Calculated properties

crystal & symmetry & system & functional & cell volume per atom [Å³ per atom] & expt. \\
\hline
SnSi6C7 & R3m & +2.4% uniaxial strain along [0001] & PBEsol & 11.3 & - \\
MgCoF4 & Cmmm & - & PBEsol & 11.2 & - \\
Ga2AlAs3 & P3m1 & - & PBEsol+D3(BJ) & 22.1 & - \\
MnS & R-3m & - & PBE & 16.9 & MnS (F-43m): volume 21.95 Å³/atom (diffraction) \\
Ni4GeSi3 & P21 & at 2 GPa & MACE-MPA-0 (machine-learned potential) & 12.3 & - \\
LiNbO3-type MgSiO3 & - & - & rigid-ion Morse (force field) & 8.9 & MgSiO3 (Pbca): volume 10.39 Å³/atom (diffraction) \\
3C-SiC & F-43m & at 10 GPa & PBE & 10.1 & SiC (F-43m) at ambient pressure: volume 10.35 Å³/atom (diffraction) \\
Hf2TiO6 & Immm & - & PBE & 10.5 & - \\
Ir2PtNiSi4 & Pm & ε_biax = -3% in the (001) plane & PBEsol & 13.4 & - \\
RuPt & P-6m2 & at 4 gigapascals & r2SCAN & 14.3 & - \\
SiGe & R-3m & - & rSCAN & 21.4 & - \\
GeSiO4 & C2 & ε_biax = -0.75% in the (001) plane & PET-OMat-S (machine-learned potential) & 16.1 & - \\
L12 Fe3Ga & Pm-3m & FM & PBEsol & 11.8 & Fe3Ga (Pm-3m): volume 12.45 Å³/atom (diffraction) \\
GaAl7 & Cmmm & - & MACE-MPA-0 (machine-learned potential) & 16.6 & - \\
Ru6Ir & P-3m1 & - & GFN1-xTB (tight binding) & 14.2 & - \\
CoSb2 & Pa-3 & - & PBE & 20.5 & - \\